Ta$_{2}$W$_{3}$CN$_{4}$ (space group Amm2, #38) (uniaxial [001] strain of +1%, laterally clamped) was studied in revPBE, where its computed VBM–CBM gap equals 0.00 eV.

Sc$_{2}$RuFeO$_{6}$ (space group C2/m, #12) was studied in DFT-HSE06, where its computed VBM–CBM gap equals 0.00 eV.

Within PBE+D3(BJ), BiSb$_{3}$SeTe$_{5}$ (space group R3m, #160) (uniaxial [1$\bar{1}$00] strain of +3%, laterally clamped) (remark: doubtful: the gap is so narrow that the bands may be crossed or inverted) is found to have a computed VBM–CBM gap of 0.09 eV.

WMo3S6Se2 (space group Pmm2) (+2.4% shear strain between [100] and [001]) was studied in HSE06@PBE, where its computed VBM–CBM gap equals 1.35 eV.

NbMo$_{3}$S$_{7}$Se (space group Pm, #6) ((001) plane strained biaxially by -3%) was studied in GFN1-xTB (tight binding) (remark: doubtful: it relaxed to a cell whose proportions differ from the given one's by over 8%), where its computed VBM–CBM gap equals 0.00 eV.

CrFeAs2 (space group Pmc21) was studied in WC, where its computed VBM–CBM gap equals 0.00 eV.

Within DFT-HSE06, Ca$_{3}$PAs (space group Pmm2, #25) is found to have a computed VBM–CBM gap of 1.86 eV.

Within DFT-PBEsol, V2FeAu (space group P4/mmm) (at 12 GPa) is found to have a computed VBM–CBM gap of 0.00 eV.

zinc-blende GaSb (space group F-43m) (-1.6% uniaxial strain along [001]) was studied in HSE06@PBE, where its computed VBM–CBM gap equals 0.92 eV. As measured, unstrained GaSb (cubic, F-43m) has a band gap of 0.7 eV (300 K).

Al$_{2}$Cu (space group P$\bar{3}$m1, #164) ((0001) plane strained biaxially by +1.2%) was studied in DFT (LDA), where its computed VBM–CBM gap equals 0.00 eV. Experimentally, unstrained Al2Cu (Al2Cu type, I4/mcm) has a band gap of 0 eV (a metal, no gap).

A freestanding sheet of ordered MoS$_{1.5}$Se$_{0.5}$ was studied in DFT (LDA), where its computed VBM–CBM gap equals 1.61 eV.

Within DFT-PBEsol, GeTi2C2Sn (space group P3m1) is found to have a computed VBM–CBM gap of 0.00 eV.

Within SCAN, Pb$_{3}$Zr$_{2}$O$_{7}$ (space group I4/mmm, #139) is found to have a computed VBM–CBM gap of 2.35 eV.

Within B3LYP, ordered ZnS$_{0.75}$Se$_{0.25}$ (space group Pm, #6) is found to have a computed VBM–CBM gap of 3.25 eV.

Within HSE06@PBE, Y2TaNbO8 (space group P-4m2) (-1.5% biaxial strain in the (100) plane) is found to have a computed VBM–CBM gap of 3.89 eV.

ordered W$_{0.5}$Mo$_{0.5}$Se$_{2}$ (space group P$\bar{6}$m2, #187) (+2% biaxial (0001) strain at constant perpendicular cell length) was studied in GW (G0W0@PBE) (remark: doubtful: the step to a band edge, which was taken from another method's bands, may not hold here), where its computed VBM–CBM gap equals 0.97 eV. Experimentally, W0.5Mo0.5Se2 (monolayer, P63/mmc) has an optical gap of 1.57 eV (monolayer, 300 K, photoluminescence).

Within rev-vdW-DF2, germanium carbide (GeC) (space group P6$_{3}$/mmc, #194) is found to have a computed VBM–CBM gap of 0.31 eV.

A sheet of HfSSe was studied in HSEsol, where its computed VBM–CBM gap equals 1.29 eV.

Within r²SCAN0, Pb$_{2}$SnTiO$_{6}$ (space group R3m, #160) is found to have a computed VBM–CBM gap of 5.13 eV.

Within GW (G0W0@PBE), Sr$_{2}$TiSnO$_{6}$ (space group Pmm2, #25) (keeping the Ba$_{2}$TiSnO$_{6}$ lattice) is found to have a computed VBM–CBM gap of 3.27 eV.

Within HSE06@PBE, ordered In$_{0.75}$Al$_{0.25}$N (space group P3m1, #156) is found to have a computed VBM–CBM gap of 1.20 eV.

Within DFT-PBE, ordered Zr$_{0.5}$Hf$_{0.5}$Si (space group Pm, #6) is found to have a computed VBM–CBM gap of 0.00 eV.

Within HSE06@PBE, B3 aluminum antimonide is found to have a computed VBM–CBM gap of 1.72 eV. When AlSb (F-43m) is measured, the band gap is 1.58 eV (indirect).

Na$_{2}$ScTe$_{2}$F (space group Cmmm, #65) was studied in HSE03, where its computed VBM–CBM gap equals 0.78 eV.

GeSn$_{2}$N$_{4}$ (space group P2$_{1}$/m, #11) ([100], [010] shear strain component = +5.4%) was studied in r²SCANh, where its computed VBM–CBM gap equals 1.74 eV.

Within rev-vdW-DF2, BaCdOTe (space group Cmcm, #63) is found to have a computed VBM–CBM gap of 0.79 eV.

Within HSE06@PBE, BaSrZrSnO$_{6}$ (space group F$\bar{4}$3m, #216) ((001) plane strained biaxially by +0.8%) is found to have a computed VBM–CBM gap of 6.03 eV.

Within rSCAN, ordered MoSe$_{0.75}$Te$_{1.25}$ (space group P3m1, #156) (remark: doubtful: the gap is so narrow that the bands may be crossed or inverted) is found to have a computed VBM–CBM gap of 0.14 eV.

Within DFT-HSE06, ZnSnO$_{2}$ (space group P4mm, #99) (pressure: 2 GPa) is found to have a computed VBM–CBM gap of 1.85 eV.

Within DFT-PBE, AlMo (space group Cmmm, #65) is found to have a computed VBM–CBM gap of 0.00 eV.

Within PBE0@PBE, Zn$_{3}$STe$_{2}$ (space group Cm, #8) ((010) plane strained biaxially by +3%) is found to have a computed VBM–CBM gap of 1.79 eV.

AgGaS2 (space group Amm2) was studied in DFT (LDA), where its computed VBM–CBM gap equals 0.00 eV. In the lab, AgGaS2 (chalcopyrite, I-42d) shows a band gap of 2.69 eV (300 K, direct).